{"compound": "Cr2Mo2C3", "space_group": "C2/m", "system": "uniaxial strain ∥ [010]: +1.5%", "method": "OFR2", "DOS near E_F (about ±0.2 eV) [states/eV per atom]": 0.714}
{"compound": "fcc argon", "space_group": "Fm-3m", "system": "under 8 GPa pressure", "method": "HSE06+BSE", "exciton binding energy (lowest direct state) [eV]": 1.299, "lowest bright exciton energy [eV]": 9.976, "index of refraction at 589 nm (excitons included)": 1.615, "experiment": "Ar (solid, Fm-3m) at ambient pressure: exciton binding energy = 2.1 eV (Frenkel exciton, gap minus lowest exciton energy), refractive index = 1.29 (20 K)"}
{"compound": "GeSi6C3", "space_group": "R3m", "system": "under 4.5 GPa pressure", "method": "GFN1-xTB (tight binding)", "DOS near E_F (about ±0.2 eV) [states/eV per atom]": 0.356}
{"compound": "Ni4Co", "space_group": "I4/m", "system": "strained +4.5% in shear between [110] and [001]", "method": "DFT-LDA", "magnetization M [μ_B/atom]": 0.8}
{"compound": "WAl2O6", "space_group": "P-31m", "method": "r²SCAN", "E_f [eV atom⁻¹]": -2.9}
{"compound": "Li2CN2", "space_group": "I4/mmm", "system": "-0.5% biaxial strain in the (001) plane", "method": "GGA-PBEsol", "remark": "without LO-TO splitting", "highest optical phonon frequency at Γ [cm-1]": 2076, "experiment": "unstrained Li2CN2 (I4/mmm): highest zone-centre phonon = 2035 cm⁻¹ (powder, diffuse-reflectance FTIR)"}
{"compound": "Fe2USi2", "space_group": "I4/mmm", "method": "GGA-PBEsol", "E_f [eV atom⁻¹]": -0.6}
{"compound": "WTa2HfC3", "space_group": "R3m", "method": "vdW-DF-C09", "DOS near E_F (about ±0.2 eV) [states/eV per atom]": 0.331}
{"compound": "Sn3Hg5", "space_group": "P4/mmm", "method": "MS2", "remark": "doubtful: it includes the strain energy of another functional's geometry", "E_f [eV atom⁻¹]": 0.0}
{"compound": "C4H7I2NS2", "space_group": "Cc", "system": "at 5 GPa", "method": "DFT-LDA", "remark": "doubtful", "electron effective mass [m_e]": 3.58}
{"compound": "RuBi4Br2", "space_group": "I4/m", "system": "+3% biaxial strain in the (110) plane, other dimensions held", "method": "r²SCAN+D3(BJ)", "remark": "doubtful", "hole conductivity effective mass (directional harmonic mean) [m_e]": 3.054}
{"compound": "Rh5CuGa4", "space_group": "P4/mmm", "method": "MS-B86bl", "calculated E_g [eV]": 0.0}
{"compound": "NbS", "space_group": "P-6m2", "system": "+0.75% biaxial strain in the (0001) plane", "method": "HSE", "DOS near E_F (about ±0.2 eV) [states/eV per atom]": 0.521, "mean Fermi velocity ⟨v_F⟩ [10⁵ m/s]": 6.685, "strain energy [meV per atom]": 1.944, "average in-plane normal stress (+ tensile, − compressive) [GPa]": 2.599}
{"compound": "CoMgC4N4Se4", "space_group": "I-4", "method": "GGA-PBEsol", "largest single-site spin moment (m_max) [μ_B]": 2.261}
{"compound": "C3H9ClSi", "space_group": "P21/m", "system": "under 4 GPa pressure", "method": "HSE06+D3", "volume [Å³ per atom]": 9}
{"compound": "Ru3LaB2", "space_group": "P6/mmm", "method": "DFT-LDA", "DOS near E_F (about ±0.2 eV) [states/eV per atom]": 0.684}
{"compound": "TiNa2In3O6", "space_group": "C2/m", "method": "r²SCAN", "magnetization M [μ_B/atom]": 0.1}
{"compound": "Zn2GeTe4", "space_group": "I-42m", "method": "GGA-PBEsol", "electron effective mass [m_e]": 0.40}
{"compound": "C2H12Ga2N2", "space_group": "P21/c", "method": "DD-r²SCANH", "calculated E_g [eV]": 7.8}
{"compound": "Zn5Hg2S5Se2", "space_group": "R3m", "method": "PET-OMat-S (machine-learned potential)", "remark": "without LO-TO splitting", "highest optical phonon frequency at Γ [cm-1]": 316}
{"compound": "SnCd3SSe3", "space_group": "I4mm", "method": "HSE", "DOS near E_F (about ±0.2 eV) [states/eV per atom]": 0.091}
{"compound": "HfNi2Al5", "space_group": "I4/mmm", "method": "GGA-PBEsol", "volume [Å³ per atom]": 14}
{"compound": "AlGa3Au2Ca2", "space_group": "Cm", "system": "under 4 GPa pressure", "method": "r²SCAN", "volume [Å³ per atom]": 19}
{"compound": "VSi", "space_group": "P213", "method": "DFT-LDA", "volume [Å³ per atom]": 13}